First-principles data

compound & space group & case & method & remark & result & experiment \\
\hline
cubic BaCd (321) surface & Pm$\bar{3}$m & - & r2SCAN+rVV10 & perhaps lowered by a distortion & specific surface energy 0.59 J/m2 & - \\
monoclinic Cu$_{2}$SiSe$_{3}$ & Cc & temperature: 300 & GGA-PBEsol & - & lattice thermal conductivity along the most conductive direction at 300 K from the Boltzmann transport equation with PBEsol 4.42 W m⁻¹ K⁻¹; PBEsol-BTE mean phonon thermal conductivity at 300 K neglecting phonon-isotope scattering 4.31 W m⁻¹ K⁻¹; PBEsol-BTE ratio of four-phonon to total scattering for heat-transporting modes at T = 300 K 16.3 %; phonon mean free path at 50% cumulative lattice thermal conductivity at 300 K (BTE, PBEsol) 149.2 nm; PBEsol lattice thermal conductivity κ$_{a}$ at T = 300 K from the Peierls–Boltzmann equation 4.12 W m⁻¹ K⁻¹; κ$_{ph}$,b (300 K, PBEsol BTE) 4.37 W m⁻¹ K⁻¹ & - \\
tetragonal Zn$_{3}$BeO$_{4}$ & I$\bar{4}$2m & - & Boltzmann equation in r2SCAN & - & wave-like tunneling fraction of the lattice thermal conductivity at 300 K from the Boltzmann transport equation with r2SCAN 1.00 %; max/min LTC anisotropy at 300 K (DFT-r2SCAN + BTE) 1.10; smallest principal value of the lattice thermal conductivity tensor at 300 K from the Boltzmann transport equation with r²SCAN 21.60 W m⁻¹ K⁻¹; average phonon linewidth-to-frequency ratio at 300 K from the Boltzmann transport equation with r2SCAN 0.90 %; directionally averaged lattice thermal conductivity κ$_{L}$ at 300 K from the r2SCAN phonon BTE 23.06 W m⁻¹ K⁻¹; average lattice thermal conductivity at 300 K for a grain size of 20 nm (r2SCAN) 5.39 W m⁻¹ K⁻¹ & - \\
LiMnSnO4 & Imma & - & r2SCAN+U & - & density ρ 5.03 g/cm3; energy above the lowest-energy combination of other phases 39 meV atom⁻¹ & - \\
Nb3Si & I-4 & - & r²SCAN & - & ΔH$_{f}$ -0.45 eV atom⁻¹ & - \\
tetragonal La$_{4}$SnSe$_{3}$ & I4/mmm & - & r²SCAN & - & volume 30.4 A^3/atom & - \\
tetragonal MgB$_{2}$ & I4$_{1}$/amd & - & r2SCAN+rVV10 & - & bulk modulus B$_{0}$ 161 GPa & MgB2 (P6/mmm): bulk modulus = 142.5 GPa (ceramic, resonant ultrasound spectroscopy) \\
KGaH4 & Pnma & - & HSE & - & calculated minimum vertical gap between the valence and conduction bands 6.36 eV & - \\
cubic Au$_{3}$Hg$_{7}$ & Im$\bar{3}$m & - & r²SCAN & - & density ρ 13.97 g/cm3; energy above the lowest-energy combination of other phases 36 meV atom⁻¹; cohesive energy E$_{c}$ 1.33 eV atom⁻¹; electronic DOS g(E$_{F}$) 0.33 per eV per atom & - \\
tetragonal Mg$_{2}$HgF$_{6}$ & P4$_{2}$/mnm & - & r²SCAN & - & ΔH$_{f}$ -3.05 eV atom⁻¹ & - \\
trigonal Mg$_{4}$Mo$_{2}$O$_{9}$ & P$\bar{3}$c1 & - & HSEsol & - & volume 10.2 A^3/atom & - \\
Sc4SbTe3 & I4/mmm & - & r2SCAN+D4 & - & photon-energy span of the hyperbolic band 0.00 eV; C* value in CIELAB colour space 6; lightness L* 58; a* value 1; CIE b* -6; lowest principal plasma energy 2.59 eV & - \\
tetragonal MgZn$_{3}$Se$_{4}$ & I$\bar{4}$2m & wavelength: 589 & HSE06 with independent particles & - & optical absorption coefficient at 589 nm (HSE06 bands) 0 per μm; electronic dielectric constant ε$_{∞}$ (HSE06, IPA) 5.35 & - \\
Sc3VO & P4/mmm & - & r²SCAN & - & largest atomic magnetic moment 2.99 μB; μ$_{0M}$ 0.00 T; magnitude of the spin polarisation of the Fermi-level density of states 0.00 %; energy of the lowest non-ferromagnetic order relative to the ferromagnetic state -189 meV per magnetic atom & - \\
wurtzite BeO & P6$_{3}$mc & - & PBEsol, with HSE06's band energies & - & acoustic phonon contribution to electron resistivity (to the nearest 5%) 45 %; electron momentum relaxation time 150 fs; electron mobility along the highest-mobility axis (full matrix elements) 460 cm²/(V s); thermopower magnitude at an electron density of 10¹⁸ cm⁻³ from the same model 390 uV/K; DOS effective mass m*$_{d}$ of electrons with HSE06 band energies 0.58 m₀; basal-plane electron mobility (tetragonal, trigonal or hexagonal crystal) 460 cm²/(V s) & - \\
trigonal Sr$_{6}$RhPt & P$\bar{3}$1c & - & r²SCAN & - & ρ$_{ph}$(300 K) along the best-conducting direction (r2SCAN) 31.73 micro-ohm cm & - \\